[G0W0 from HSE06] LaMoO4Br in Pc: min. Eg^dir (G0W0, HSE06 start) = 4.59 eV, minimum direct gap minus fundamental gap (G0W0 on HSE06) = 0.00 eV
[G0W0 from HSE06] PdSeS in Pca21, start: HSE06: min. Eg^dir (G0W0, HSE06 start) = 1.62 eV, minimum direct gap minus fundamental gap (G0W0 on HSE06) = 0.67 eV; vs measured: PdSeS (alloy, Pbca): band gap 0.65 eV
[G0W0 from HSE06] RbCdBr3 in Pm-3m, start: HSE06: min. Eg^dir (G0W0, HSE06 start) = 3.98 eV, minimum direct gap minus fundamental gap (G0W0 on HSE06) = 0.78 eV
[G0W0 from HSE06] NaCaAs in P6̄2m, hexagonal, start: HSE06: min. Eg^dir (G0W0, HSE06 start) = 2.09 eV, minimum direct gap minus fundamental gap (G0W0 on HSE06) = 0.00 eV
[G0W0 from HSE06] CoAlH6 in R-3, start: HSE06: min. Eg^dir (G0W0, HSE06 start) = 3.29 eV, minimum direct gap minus fundamental gap (G0W0 on HSE06) = 0.02 eV
[G0W0 from HSE06] Cs₃MgH₅ in I4/mcm, tetragonal: min. Eg^dir (G0W0, HSE06 start) = 5.22 eV, minimum direct gap minus fundamental gap (G0W0 on HSE06) = 0.00 eV
[G0W0 from HSE06] ordered Rb₁.₅K₀.₅S in P4₂/mcm, tetragonal, start: HSE06: min. Eg^dir (G0W0, HSE06 start) = 4.22 eV, minimum direct gap minus fundamental gap (G0W0 on HSE06) = 0.00 eV
[G0W0 from HSE06] K2PdF4 in P4/mmm: min. Eg^dir (G0W0, HSE06 start) = 6.16 eV, minimum direct gap minus fundamental gap (G0W0 on HSE06) = 0.12 eV
[G0W0 from HSE06] LiCaAs in Pnma, start: HSE06: min. Eg^dir (G0W0, HSE06 start) = 2.43 eV, minimum direct gap minus fundamental gap (G0W0 on HSE06) = 0.05 eV
[G0W0 from HSE06] SrOsO₄(OH)₂ in P1, triclinic, start: HSE06: min. Eg^dir (G0W0, HSE06 start) = 4.26 eV, minimum direct gap minus fundamental gap (G0W0 on HSE06) = 0.03 eV
[G0W0 from HSE06] Sr₂BN₂(N₃) in C2/m, monoclinic, start: HSE06: min. Eg^dir (G0W0, HSE06 start) = 4.98 eV, minimum direct gap minus fundamental gap (G0W0 on HSE06) = 0.24 eV
[G0W0 from HSE06] Li2MgTiO4 in I-4m2: min. Eg^dir (G0W0, HSE06 start) = 4.55 eV, minimum direct gap minus fundamental gap (G0W0 on HSE06) = 0.07 eV
[G0W0 from HSE06] MgSe in P4₃32, cubic: min. Eg^dir (G0W0, HSE06 start) = 4.08 eV, minimum direct gap minus fundamental gap (G0W0 on HSE06) = 0.00 eV; vs measured: MgSe (zinc blende, F-43m): band gap 4.05 eV (300 K)
[G0W0 from HSE06] Cs2MgGe4 in F-43m, start: HSE06: min. Eg^dir (G0W0, HSE06 start) = 2.00 eV, minimum direct gap minus fundamental gap (G0W0 on HSE06) = 0.04 eV
[G0W0 from HSE06] Li₂O₂ in P6̄2m, hexagonal: min. Eg^dir (G0W0, HSE06 start) = 7.66 eV, minimum direct gap minus fundamental gap (G0W0 on HSE06) = 1.01 eV; vs measured: Li2O2 (P63/mmc): optical gap 3.0 eV (powder, 295 K, UV/Vis diffuse reflectance)
[G0W0 from HSE06] Rb₂Pb₂O₃ in I2₁3, cubic: min. Eg^dir (G0W0, HSE06 start) = 3.43 eV, minimum direct gap minus fundamental gap (G0W0 on HSE06) = 0.03 eV
[G0W0 from HSE06] SrCaPb in F4̄3m, cubic, start: HSE06: min. Eg^dir (G0W0, HSE06 start) = 1.37 eV, minimum direct gap minus fundamental gap (G0W0 on HSE06) = 0.08 eV
[G0W0 from HSE06] Ba₅HTe₂F₇ in P1, triclinic: min. Eg^dir (G0W0, HSE06 start) = 3.66 eV, minimum direct gap minus fundamental gap (G0W0 on HSE06) = 0.38 eV
[G0W0 from HSE06] 3R-Lu₂CCl₂, start: HSE06: min. Eg^dir (G0W0, HSE06 start) = 2.29 eV, minimum direct gap minus fundamental gap (G0W0 on HSE06) = 0.12 eV
[G0W0 from HSE06] KCrO₂F₃ in Pmm2, orthorhombic: min. Eg^dir (G0W0, HSE06 start) = 4.89 eV, minimum direct gap minus fundamental gap (G0W0 on HSE06) = 0.07 eV
[G0W0 from HSE06] K₃SeS₂ in P6̄2m, hexagonal, start: HSE06: min. Eg^dir (G0W0, HSE06 start) = 4.08 eV, minimum direct gap minus fundamental gap (G0W0 on HSE06) = 0.49 eV
[G0W0 from HSE06] K₄As₂O₇Br₂ in C2, monoclinic: min. Eg^dir (G0W0, HSE06 start) = 4.91 eV, minimum direct gap minus fundamental gap (G0W0 on HSE06) = 0.06 eV
[G0W0 from HSE06] Cs₂PbCl₆ in Fm3̄m, cubic: min. Eg^dir (G0W0, HSE06 start) = 3.87 eV, minimum direct gap minus fundamental gap (G0W0 on HSE06) = 0.04 eV